When BaSr2Mg3O6 (barium strontium magnesium oxide) (space group C2) (+3% [100]/[010] shear strain) is calculated with DFT (r2SCAN), the electron effective mass m* is 0.42 m₀.
When Sb7O5F11 (space group C2) is calculated with DFT (r2SCAN) (remark: doubtful), the hole conductivity effective mass (directional harmonic mean) is 3.491 m₀.
When InS (space group Pnnm) (+0.5% uniaxial strain along [001]) is calculated with DFT (r2SCAN), the atomic volume is 25 A^3/atom. When unstrained InS (Pnnm) is measured, the volume is 23.29 Å³/atom (diffraction).
When hcp La is calculated with PBEsol+U+SOC, the electronic DOS in a window of about ±0.2 eV centered on the Fermi energy is 1.800 states/eV per atom.
We ran PET-OMat-S (machine-learned potential) on intermetallic VMnFeMg (space group P-43m) and found that its transverse wave speed cT in a polycrystalline solid is 2.999 km/s and its Debye temperature ΘD from the average sound velocity is 411.4 K.
When intermetallic LaY3Ag2 (space group P4/mmm) is calculated with SevenNet-l3i5 (machine-learned potential), the single-crystal elastic constant C44 is 17.45 GPa, the νH is 0.342, the longitudinal acoustic velocity (polycrystalline average) is 3.351 km/s, the transverse wave speed cT in a polycrystalline solid is 1.642 km/s and the Debye temperature ΘD from the average sound velocity is 180.6 K.
We ran WC on Si3CS8 (space group C2) and found that its electron effective mass m* is 0.98 m₀.
When Pt3AgSi6 (platinum silver silicide) (space group R-3m) is calculated with hybrid DFT (HSE06), the electronic DOS in a window of about ±0.2 eV centered on the Fermi energy is 0.163 states/eV per atom.
We ran DFT-PBEsol on AgAu3Hg4S4 (silver gold mercury sulfide) (space group P-1) and found that its atomic volume is 24 A^3/atom.
When intermetallic Sc2PdGa2 (space group Amm2) (lattice fixed to that of Sc2NiGa2) is calculated with DFT-PBEsol, the electronic DOS in a window of about ±0.2 eV centered on the Fermi energy is 0.691 states/eV per atom.
We ran DFT-PBEsol on ordered Sn0.625Si0.375 (space group P-4m2) (+3.38% [110]/[001] shear strain) and found that its theoretical band-gap energy is 0.0 eV.
We ran r²SCAN+rVV10 on Al2CuGeO5 (space group P3m1) and found that its theoretical band-gap energy is 0.0 eV.
When SiSe (space group Fm-3m) is calculated with r²SCAN+rVV10, the relative energy E_rel (reference: Cmc21 structure) is 457.0 meV per atom.
When WVSe4 (tungsten vanadium selenide) (space group Cmm2) is calculated with rev-vdW-DF2, the atomic volume is 20 A^3/atom.
We ran DFT (r2SCAN) on intermetallic Nb2Co3Al3 (space group P4mm) and found that its theoretical density is 6.756 g cm⁻³, its average nearest-neighbour interatomic distance is 2.557 Å, its a-axis lattice constant is 3.814 Å, its cell parameter along the c axis is 7.494 Å and its avg. NN distance at the Nb site (12 neighbors) is 2.688 Å.
We ran DFT (r2SCAN) on InAsSSe2 (space group P3m1) (remark: doubtful) and found that its hole conductivity effective mass (directional harmonic mean) is 0.567 m₀.